Q: What does r2SCAN+U give for rhombohedral FeO₆Ra₂Ru (R3m)?
A: The average volume per atom is 14 Å3/atom.

Experiment gives NaS2Ti (R-3m) a volume of 17.87 Å³/atom (diffraction).
Task: estimate the DFT-r2SCAN result for O3-NaS₂Ti.
Answer: average volume per atom 18 Å3/atom

Q: What does DFT-r2SCAN give for ScMn2Sn (Fm-3m)?
A: The average volume per atom is 18 Å3/atom.

Task: estimate the DFT-r2SCAN result for rhombohedral Fe₂O₆RuZn (R3).
Answer: average volume per atom 10 Å3/atom

Task: estimate the DFT-PBE result for orthorhombic B₄RhTa₃ (Pmmm).
Answer: average volume per atom 11 Å3/atom

Task: estimate the DFT-r2SCAN result for rhombohedral Co₂H₉K₃ (R3m) (without spin polarization).
Answer: average volume per atom 13 Å3/atom

Q: What does DFT-r2SCAN give for trigonal C₂CoLiO₆ (P3̄1c) (without spin polarization)?
A: The average volume per atom is 9 Å3/atom.

Task: estimate the r2SCAN+rVV10 result for monoclinic AsCa₂N₃ (C2/m).
Answer: average volume per atom 12 Å3/atom

Q: What does r2SCAN+D4 give for rhombohedral Br₃O₁₀P₅ (R3m)?
A: The average volume per atom is 18 Å3/atom.

Task: estimate the DFT-r2SCAN result for tetragonal CuMg₂Sc (P4/nmm).
Answer: average volume per atom 19 Å3/atom

Task: estimate the DFT-r2SCAN result for tetragonal Co₂Li₁₀O₇ (I4̄m2).
Answer: average volume per atom 9 Å3/atom

Experimentally, BiOBr (P4/nmm) has a volume of 20.64 Å³/atom (diffraction).
Q: What does optB86b-vdW give for tetragonal BiOBr (P4/nmm)?
A: The average volume per atom is 21 Å3/atom.

Q: What does DFT-r2SCAN give for monoclinic ordered USe₀.₇₅S₁.₂₅ (Pm)?
A: The average volume per atom is 22 Å3/atom.

Q: What does r2SCAN+rVV10 give for CaPdCl6 (P-31c)?
A: The average volume per atom is 26 Å3/atom.

Task: estimate the DFT-r2SCAN result for CuAl2PN4 (Pmn21).
Answer: average volume per atom 10 Å3/atom

In experiments on CuF6Sr2 (Cmce), the volume is 14.88 Å³/atom (diffraction).
Task: estimate the DFT-PBEsol result for orthorhombic CuF₆Sr₂ (Cmce).
Answer: average volume per atom 15 Å3/atom

Task: estimate the DFT-r2SCAN result for orthorhombic Ca₂GeZn (Pmn2₁).
Answer: average volume per atom 25 Å3/atom

Q: What does DFT-r2SCAN give for cubic HgInNa₂ (F4̄3m)?
A: The average volume per atom is 24 Å3/atom.

Measurements on CrO4Sr2 (Pna21) find a volume of 14.80 Å³/atom (diffraction).
Task: estimate the DFT-r2SCAN result for alpha-CrO₄Sr₂ (I4/mmm).
Answer: average volume per atom 13 Å3/atom

When F6PtZn (R-3) is measured, the volume is 12.37 Å³/atom (diffraction).
Task: estimate the DFT-PBE result for rhombohedral F₆PtZn (R3̄).
Answer: average volume per atom 13 Å3/atom

Q: What does r2SCAN+U+rVV10 give for Mn5ZrSi8O24 (C222)?
A: The average volume per atom is 11 Å3/atom.

Q: What does r2SCAN+U give for trigonal F₆GaNi (P312)?
A: The average volume per atom is 11 Å3/atom.

Task: estimate the DFT-r2SCAN result for hexagonal B₂Pt₃Rb (P6/mmm).
Answer: average volume per atom 15 Å3/atom

Q: What does HSEsol give for hexagonal ClLaSe (P6₃/mmc)?
A: The average volume per atom is 24 Å3/atom.

Q: What does DFT-r2SCAN give for rhombohedral Ni₃SiV₂ (R3̄m)?
A: The average volume per atom is 12 Å3/atom.

Task: estimate the DFT-r2SCAN result for monoclinic Ba₂LaO₆U (P2₁/c).
Answer: average volume per atom 18 Å3/atom

Q: What does DFT-HSE06 give for AgCd2AlTe4 (I-42m)?
A: The average volume per atom is 33 Å3/atom.

Q: What does r2SCAN+D4 give for (SeCl3)(SO3Cl) (P-1)?
A: The average volume per atom is 21 Å3/atom.

Q: What does r2SCAN+rVV10 give for tetragonal Cs₂MgMn₂Te₄ (P4₂/nnm)?
A: The average volume per atom is 35 Å3/atom.

Task: estimate the DFT-PBE result for Li7Al (Fm-3m).
Answer: average volume per atom 18 Å3/atom

Task: estimate the DFT-PBE result for Ba2SrV2O8 (P-3).
Answer: average volume per atom 21 Å3/atom

Task: estimate the DFT-r2SCAN result for cubic Ba₂IO₆Rb (Fm3̄m).
Answer: average volume per atom 17 Å3/atom